Calculated properties

PBEsol gives a 2D sheet of Ge2SSe a min. optical phonon freq. at Γ (imag. as negative) of 74.89 1/cm. Stillinger-Weber (force field) gives ZnHg4S2Te3 (R3m) a min. optical phonon freq. at Γ (imag. as negative) of 24.51 1/cm. LDA gives VNbTiN3 (Imm2) a volume per atom of 9.3 Å³ per atom. PBE predicts that rhombohedral KAsF6 (R-3) (+1.5% uniaxial strain parallel to [11-20]) has a unit cell dimension c of 7.390 angstrom, a theoretical density of 3.053 g/cm3, a mean NN distance of 1.918 angstrom, a distance from fluorine to the closest atom in its first coordination shell of 1.776 angstrom, a longest center-to-vertex distance in the F coordination polyhedron of 1.777 angstrom and a mean ε_trans of -0.454 %. In the lab, unstrained KAsF6 (R-3) shows c = 7.32 Å (single crystal, single-crystal XRD). PBEsol gives rock-salt TiN (-1% (110) biaxial strain) a volume per atom of 9.2 Å³ per atom. Experimentally, unstrained TiN (Fm-3m) has a volume of 9.51 Å³/atom (diffraction). LDA gives ZnMg3Se4 (Pm-3m) a volume per atom of 19.1 Å³ per atom. PBEsol predicts that CoPtFe2 (Pmmm) has a magnetic moment of 1.81 μ_B/atom. PBE gives a 2D sheet of GeSSe (remark: doubtful) an ionisation energy of 6.07 eV.